{"compound": "ordered GaSb₀.₂₅As₀.₇₅", "space_group": "P4̄3m, no. 215", "method": "r²SCAN", "band gap's slope at 300 K (by vibrations at a fixed lattice) [meV/K]": -0.22, "band gap's zero point shift (by vibrations at a fixed lattice) [meV]": -29, "band gap's shift at 300 K (by vibrations at a fixed lattice) [meV]": -76}
{"compound": "wurtzstannite Cu₂S₄SnZn", "expt.": "Cu2S4SnZn (I-4): electronic permittivity 7.2 (room-temperature ellipsometry)", "method": "r²SCAN", "band gap's slope at 300 K [meV/K]": -0.22, "band gap's zero point shift [meV]": -68, "band gap's shift at 300 K [meV]": -103, "band gap's change from 0 to 300 K [meV]": -35, "mean electronic permittivity": 8.80}